Simulation summary

zirconium sulfide (ZrS₃) (P2₁/m) / DFT-HSE06 (remark: without LO-TO splitting) / maximum zone-center phonon frequency (no LO-TO splitting): 558 cm⁻¹; vs expt.: highest zone-centre phonon 530 cm⁻¹ (298 K, Ag mode, Raman)
KLuW2O8 (C2/c) / optB88-vdW (remark: without LO-TO splitting) / maximum zone-center phonon frequency (no LO-TO splitting): 909 cm⁻¹
cubic F₂Sr (Fm3̄m) / optB88-vdW (remark: without LO-TO splitting) / maximum zone-center phonon frequency (no LO-TO splitting): 286 cm⁻¹; vs expt.: highest zone-centre phonon 383 cm⁻¹ (fluorite, 300 K)
chalcostibite CuS₂Sb (Pnma) / PET-MAD, harmonic, on a structure that the potential relaxed and DFT didn't (remark: without LO-TO splitting) / maximum zone-center phonon frequency (no LO-TO splitting): 327 cm⁻¹; vs expt.: CuS2Sb (chalcostibite, Pnma): highest zone-centre phonon 335 cm⁻¹ (film, Raman)
alpha-IrLi₂O₃ / r2SCAN+rVV10 (remark: without LO-TO splitting) / maximum zone-center phonon frequency (no LO-TO splitting): 631 cm⁻¹; vs expt.: highest zone-centre phonon 640 cm⁻¹ (powder, micro-Raman)
Ba₂CuO₆Te (C2/m) / BEEF-vdW (remark: it relaxed far from the starting structure; without LO-TO splitting) / maximum zone-center phonon frequency (no LO-TO splitting): 630 cm⁻¹
rock salt SYb (Fm3̄m) / HSE06+D3 (remark: without LO-TO splitting) / maximum zone-center phonon frequency (no LO-TO splitting): 209 cm⁻¹; vs expt.: zone-centre TO phonon 195 cm⁻¹ (300 K)
chalcopyrite CuGaS2 (I-42d) / PET-OMat, harmonic, on a structure that the potential relaxed and DFT didn't (remark: without LO-TO splitting) / maximum zone-center phonon frequency (no LO-TO splitting): 343 cm⁻¹; vs expt.: highest zone-centre phonon 372 cm⁻¹ (chalcopyrite, Raman spectroscopy)
bismuthinite (Bi₂S₃) / r2SCAN+rVV10, harmonic (remark: without LO-TO splitting) / maximum zone-center phonon frequency (no LO-TO splitting): 305 cm⁻¹
potassium chromium oxide (K₂CrO₄) (Pnma) / rVV10 (remark: without LO-TO splitting) / maximum zone-center phonon frequency (no LO-TO splitting): 928 cm⁻¹
delafossite CuLaO₂ (R3̄m) / optB88-vdW (remark: without LO-TO splitting) / maximum zone-center phonon frequency (no LO-TO splitting): 628 cm⁻¹; vs expt.: highest zone-centre phonon 652 cm⁻¹ (3-layer polytype, powder, Raman)
rock salt CaO (Fm3̄m) / MS2 (remark: without LO-TO splitting) / maximum zone-center phonon frequency (no LO-TO splitting): 277 cm⁻¹; vs expt.: highest zone-centre phonon 295 cm⁻¹ (infrared dielectric response)
alpha-ClCs (Pm3̄m) / MS2 (remark: without LO-TO splitting) / maximum zone-center phonon frequency (no LO-TO splitting): 89 cm⁻¹; vs expt.: ClCs (Pm-3m): highest zone-centre phonon 101 cm⁻¹ (film, far-infrared transmission)
rock salt MnO (Fm3̄m) / LAK (remark: without LO-TO splitting) / maximum zone-center phonon frequency (no LO-TO splitting): 232 cm⁻¹; vs expt.: highest zone-centre phonon 293.6 cm⁻¹ (rhombohedrally distorted rock salt, type-II antiferromagnetic, single crystal, 4.3 K, inelastic neutron scattering)
galena (PbS) / PBE+D3 (remark: without LO-TO splitting) / maximum zone-center phonon frequency (no LO-TO splitting): 73 cm⁻¹; vs expt.: highest zone-centre phonon 65 cm⁻¹ (at 300 K)
zinc-blende GaSb (F-43m) / DFT-PBEsol (remark: without LO-TO splitting) / maximum zone-center phonon frequency (no LO-TO splitting): 220 cm⁻¹; vs expt.: highest zone-centre phonon 226 cm⁻¹ (by Raman scattering, on a bulk sample)
rock salt MgO / HSEsol (remark: without LO-TO splitting) / maximum zone-center phonon frequency (no LO-TO splitting): 409 cm⁻¹; vs expt.: highest zone-centre phonon 401 cm⁻¹ (rocksalt, powder, IR absorption)
rock-salt CrN (Fm-3m) / MS2 (remark: without LO-TO splitting) / maximum zone-center phonon frequency (no LO-TO splitting): 438 cm⁻¹; vs expt.: CrN (Fm-3m): highest zone-centre phonon 403 cm⁻¹ (film, 300 K, far-infrared ellipsometry)
m-LaO₄V / HSE06+D3 (remark: without LO-TO splitting) / maximum zone-center phonon frequency (no LO-TO splitting): 933 cm⁻¹; vs expt.: highest zone-centre phonon 881 cm⁻¹ (monazite, infrared)
skutterudite As₃Co / revTPSS (remark: without LO-TO splitting) / maximum zone-center phonon frequency (no LO-TO splitting): 328 cm⁻¹
cubic O₃SrTi (Pm3̄m) / r2SCANh (remark: without LO-TO splitting) / maximum zone-center phonon frequency (no LO-TO splitting): 542 cm⁻¹; vs expt.: highest zone-centre phonon 544 cm⁻¹ (cubic perovskite, single crystal, 300 K, infrared ellipsometry)
marshite (CuI) / OFR2 (remark: without LO-TO splitting) / maximum zone-center phonon frequency (no LO-TO splitting): 142 cm⁻¹; vs expt.: highest zone-centre phonon 133.3 cm⁻¹ (zinc blende (gamma), single crystal, 10 K, first-order Raman scattering)
beta-MnS (F-43m) / HSEsol (remark: without LO-TO splitting) / maximum zone-center phonon frequency (no LO-TO splitting): 291 cm⁻¹; vs expt.: MnS (rock salt, Fm-3m): highest zone-centre phonon 185 cm⁻¹ (infrared reflectance)
AlCV₂ MAX phase / OFR2 (remark: without LO-TO splitting) / maximum zone-center phonon frequency (no LO-TO splitting): 699 cm⁻¹